Computed values

NiSrSeO6 (P312) (under an applied pressure of 6 GPa) was studied in SG4 (remark: without LO-TO splitting), where its highest phonon wavenumber at q = 0 (without LO–TO splitting) equals 726 cm^-1. Ag2O (Cmcm) was studied in DFT-r2SCAN, where its ρ equals 8.147 g cm⁻³, its mean nearest-neighbor separation equals 2.159 angstrom and its mean Ag–neighbor distance (2 nearest neighbors) equals 2.183 angstrom. Measurements on Ag2O (Pn-3m) find a density of 7200 kg/m³. Within DFT-HSE06, SnHf2Pb3O9 (P3m1) (lattice fixed to that of Pb3Hf2TiO9) is found to have a theoretical band-gap energy of 4.15 eV. Within HISS, Mo3SiGe5 (C2) is found to have a conduction-band effective mass of 0.49 m_0. Within HSE12s, Pb2MgI6 (C2/m) (under uniaxial strain of +1.5% in the [010] direction) is found to have a theoretical band-gap energy of 3.12 eV. Bi2PtSr (Cmmm) was studied in DFT-HSE06, where its theoretical band-gap energy equals 0.00 eV. Within mBEEF, Zr4AsC2S (P-6m2) (lattice fixed to that of Zr4AsN2S) is found to have a density of states N(E) averaged over approximately E_F ± 0.2 eV of 0.382 states/eV per atom. Cd4ZnTe5 (R3m) was studied in TPSSh, where its theoretical band-gap energy equals 1.46 eV. In the lab, Cd4ZnTe5 (alloy, F-43m) shows a band gap of 1.57 eV (300 K, optical transmission cut-on). Within DFT-HSE06, SnSr2Si2 (P2/m) is found to have a cell volume per atom of 27.0 A^3/atom. Within optB88-vdW, Mo2SSeTe2 (Pm) is found to have a minimum optical phonon frequency ω_min at the Γ point (imaginary modes negative) of 102.9 cm^-1. HfSi2O6 (Cm) was studied in r²SCAN+rVV10, where its conduction-band effective mass equals 1.00 m_0. HfBaS3 (Cmmm) was studied in DFT-PBEsol (remark: doubtful), where its hole effective mass (harmonic mean over directions) equals 0.483 m_0. GaB5P6 (P31m) was studied in DFT-r2SCAN, where its conduction-band effective mass equals 0.30 m_0. Al2Be2Si2P5N (P1) was studied in DFT-r2SCAN, where its longest N–X distance (X = first-shell neighbor) equals 2.013 angstrom. Ag5Sr (P6/mmm) was studied in DFT-PBEsol (remark: without LO-TO splitting), where its highest phonon wavenumber at q = 0 (without LO–TO splitting) equals 199 cm^-1. SnAl2O5 (Cmcm) was studied in DFT-HSE06, where its theoretical band-gap energy equals 5.10 eV. Li3Na3TePo2 (Imm2) was studied in DFT-PBEsol, where its theoretical direct band gap equals 1.749 eV. CoVSi (F-43m) was studied in AM05, where its theoretical band-gap energy equals 0.55 eV. Within DFT-PBEsol, GaInO3 II is found to have an ε_s of 12.8. Within BLYP, Ta2O5 (Pmmn) (under an applied pressure of 20 GPa) is found to have a theoretical direct band gap of 2.939 eV. Experiment gives Ta2O5 (Amm2) at ambient pressure a band gap of 4.0 eV (powder, diffuse reflectance). Within DFT-r2SCAN, Ru2O3 (R-3c) is found to have a density of states N(E) averaged over approximately E_F ± 0.2 eV of 0.428 states/eV per atom. Within DFT-r2SCAN, AgCoMg2 (P4/mmm) is found to have a ν (Hill average) of 0.275, a longitudinal wave velocity of the polycrystalline aggregate of 5.055 km s⁻¹, a speed of sound (shear waves, polycrystal) of 2.816 km s⁻¹ and an elastic Debye temperature θ_D of 374.3 K. Within DFT-r2SCAN, Ir2VTaO8 (Immm) ((001) in-plane biaxial strain of +0.5%) is found to have a cell volume per atom of 10.9 A^3/atom. IrCoLaGe2 (I-4m2) was studied in DFT-PBEsol, where its elastic stiffness coefficient c33 equals 184.0 GPa, its elastic stiffness coefficient c44 equals 90.09 GPa, its orientationally averaged unscreened plasma frequency equals 3.815 eV, its intraband plasma frequency ω_p (E ∥ ab) equals 2.874 eV, its ħω_p,c equals 5.210 eV and its directionally averaged resistivity–mean free path product equals 16.88 10⁻¹⁶ Ω m².